Computed values

CrSrSi2O7 in Cmcm, #63; PBE+U; volume per atom: 12.8 Å³ per atom
Hf2CaSrO6 in P4/mmm, #123, P = 2 GPa; PET-MAD-S 1.6 (machine-learned potential); volume per atom: 13.6 Å³ per atom
SnCsBrI2 perovskite in P4/mmm, #123; DFT (PBEsol); volume per atom: 44.0 Å³ per atom
ScTaFe3Pt3 in P-4m2, +2% biaxial strain in the (001) plane; DFT (PBE); volume per atom: 14.9 Å³ per atom
ZnMgO2 in P-4m2, #115, ε_biax = -1% in the (001) plane; DFT (PBE); volume per atom: 12.2 Å³ per atom
TiSiC2 in P3m1, +2.4% biaxial strain in the (0001) plane; DFT (PBE); volume per atom: 12.2 Å³ per atom
CrSb in P6_3/mmc, #194, P = 10 GPa; SevenNet-0 (machine-learned potential); volume per atom: 18.6 Å³ per atom; vs experiment: CrSb (P63/mmc) at ambient pressure: volume = 19.88 Å³/atom (diffraction)
Ni2PdPt in C2/m, #12, uniaxially strained by +2% along [100]; DFT (PBEsol); volume per atom: 13.0 Å³ per atom
Zn2CdMgO4 in Imm2, #44; MACE-MPA-0 (machine-learned potential) (remark: doubtful: it relaxed to a cell whose proportions differ from the given one's by over 8%); volume per atom: 11.5 Å³ per atom
ZnPbSe2 in R-3m, #166; DFT (PBE); volume per atom: 24.3 Å³ per atom
Mo3Ta in P4/mmm, #123; PET-MAD-S 1.6 (machine-learned potential); volume per atom: 16.2 Å³ per atom
CuIn2SnO6 in P-6m2; DFT (PBEsol); volume per atom: 12.5 Å³ per atom
Ta2O5 in Cmmm, +2% biaxial strain in the (100) plane; DFT (PBE); volume per atom: 14.5 Å³ per atom; vs experiment: unstrained Ta2O5 (Pmmm): volume = 12.73 Å³/atom (diffraction)
hcp Nb in P6_3/mmc, #194; DFT (PBE); volume per atom: 18.7 Å³ per atom; vs experiment: Nb (Im-3m): volume = 18.07 Å³/atom (diffraction)
GaIn3P3As in R3m, #160, ε_biax = -1% in the (0001) plane; GFN1-xTB (tight binding); volume per atom: 25.3 Å³ per atom
moissanite-6H (SiC), ε_biax = +4.5% in the (0001) plane; MEAM (force field); volume per atom: 10.7 Å³ per atom; vs experiment: unstrained SiC (6-layer polytype, P63mc): volume = 10.36 Å³/atom (diffraction)